First-principles data

* Pd2Te2SeS (space group P3m1), two-dimensional crystal, 1 ML: r2SCAN+D3(BJ) DOS within ~0.2 eV of EF 0.355 states/eV per atom
* TiV5Sb2 (space group P-4m2), neutral H interstitial, 32-atom cell, from the pure elements: r2SCAN+SOC (remark: doubtful: it includes the strain energy of another functional's geometry) defect formation enthalpy ΔHf -0.53 eV
* Sr2Pd3ZnAl2Ga2 (space group I2_12_12_1): LDA (remark: doubtful: it includes the strain energy of another functional's geometry) excess enthalpy over a mechanical mixture of P-4m2 Sr2Pd3ZnGa4 and P-4m2 Sr2Pd3ZnAl4 -0.257 meV/atom
* Ti5Si (space group Cmmm), (100) surface, 9.8 Å film: vdW-DF-cx work function Φ 3.36 eV
* L12 Au3Cu, Hg_Au defect, 8.33% Hg substitution: r2SCAN+SOC DOS within ~0.4 eV of EF 0.275 states/eV per atom
* Ge6SSe2Te3 (space group P1), neutral V_Te defect (site 1 of 3), 24 atoms per supercell, pure elements as reference: PBEsol defect formation enthalpy ΔHf 2.28 eV
* MgCuP (space group P63mc), (10-10) surface, 6.8 Å film: r2SCAN+rVV10 CBM depth below vacuum 4.27 eV
* Hf2TiCN2 (space group P-3m1), neutral V_Ti defect, 24-atom simulation cell: PBEsol DOS within ~0.4 eV of EF 0.209 states/eV per atom
* beta-dialuminium titanium pentaoxide, Cr_Al defect, 8.33% Cr substitution: HSE06 computed maximum gap around the Fermi energy 3.866 eV, computed HOMO-LUMO gap 3.866 eV, net spin magnetic moment per cell 3 μ_B, maximum local spin moment 2.534 μ_B
* BaSiO3 (space group R-3m): GW (G₀W₀@r2SCAN) computed energy gap 5.87 eV
* LiO3 (lithium ozonide) (space group Imm2): HSE06 DOS within ~0.2 eV of EF 0.132 states/eV per atom
* FeIr2 (space group C2/m), (100) surface, 18.6 Å film: HSE12s (remark: not the ground state) net magnetization 1.46 μB per atom
* V2WMoSi8 (space group P2/m), Ti_V defect (site 2 of 2), 1/4 substitution: PBEsol DOS within ~0.4 eV of EF 0.323 states/eV per atom
* WAl4 (space group Cm), Zn_Al defect (site 4 of 7), 1/24 substitution: SCAN DOS within ~0.4 eV of EF 0.345 states/eV per atom
* orthorhombic bismuth metasilicate (space group Cmc2_1): r²SCAN lattice constant a 15.24 Å, unit-cell edge length b 5.490 Å, c 5.340 Å [experimental value: a = 15.19, c = 5.314 Å (on the paper's own axes)]
* TaW4Mo (space group P-3m1): EAM (force field) second-order elastic constant C44 129.5 GPa, VRH Poisson's ratio 0.294, longitudinal wave velocity of the polycrystalline aggregate 5.118 km s⁻¹, shear sound speed (polycrystalline) 2.767 km s⁻¹, Debye temperature from elastic constants 363.6 K
* MgCdS2 (space group Pmmn), (010) slab, 15.9 Å slab: MS2 CBM depth below vacuum 3.74 eV
* spinel magnesium orthogermanate, B_Ge defect, 1/8 substitution: r²SCAN net spin magnetic moment per cell 1 μ_B, maximum local spin moment 0.177 μ_B
* CaIn2SnTe4 (space group P2/m), neutral Sn_i defect, 32-atom simulation cell: r2SCAN+SOC DOS within ~0.4 eV of EF 0.347 states/eV per atom
* BaAu2Ga2 (space group I4/mmm), (100) slab, 9.1 Å slab: MGGAC work function Φ 3.64 eV
* AlB2P2As (space group C2), (100) slab, 15.4 Å slab: HSE06 average nearest-neighbor distance ⟨dNN⟩ 2.053 Å, distance between the top and bottom atomic planes of the slab 13.94 Å, shortest interatomic distance 1.914 Å
* BaNi4O8 (space group R-3m), Mn_Ni defect (site 1 of 2), 1/8 substitution: r²SCAN (remark: doubtful: the cells may differ in a second way, such as a distortion that only some of them made, so their differences needn't come from the stated change) DOS within ~0.4 eV of EF 0.281 states/eV per atom, spin polarization around the Fermi energy 55.21 %
* Ga6P2AsSb3 (space group P1), neutral As-on-Ga antisite (site 5 of 6), 24-atom cell: PBEsol computed HOMO-LUMO gap 0.000 eV
* AlGe13C2 (space group P1), far pair: PBEsol DOS within ~0.4 eV of EF 0.167 states/eV per atom, defect–defect interaction energy (negative if attractive) -0.004 eV
* Ga3PAs2, (010) film, about 10 Å thick ({10-10} on the underlying hexagonal axes), with Sb for the outermost As: r²SCAN VBM depth below vacuum 4.09 eV
* Pt10CdSbSi2 (space group I4/mmm): rMS-RPBEl E_form -0.47 eV/atom
* Ga2AlAs3 (space group P2_1), neutral Ga_Al defect, 72-atom simulation cell: HSE06 computed maximum gap around the Fermi energy 1.817 eV, computed HOMO-LUMO gap 1.817 eV
* LiRh4GaO8 (space group F-43m), neutral Ga-on-Rh antisite, 56-atom cell: DD-r2SCANH computed maximum gap around the Fermi energy 2.731 eV, computed HOMO-LUMO gap 2.731 eV
* chalcopyrite CdSiSb2, (110) slab, 9.0 Å slab: r²SCAN CBM depth below vacuum 4.45 eV
* CoAlGe (space group P4/nmm): HSE06 DOS within ~0.2 eV of EF 0.246 states/eV per atom, spin polarization around the Fermi energy 2.85 %, maximum local spin moment 0.882 μ_B
* Al2B3As3Sb2 (space group Imm2), (010) slab, 5.6 Å slab: r²SCAN (remark: doubtful: the cells may differ in a second way, such as a distortion that only some of them made, so their differences needn't come from the stated change) work function Φ 4.71 eV
* PdAg5 (space group Cmmm), (010) surface, 12.0 Å film: HSE12 work function Φ 4.17 eV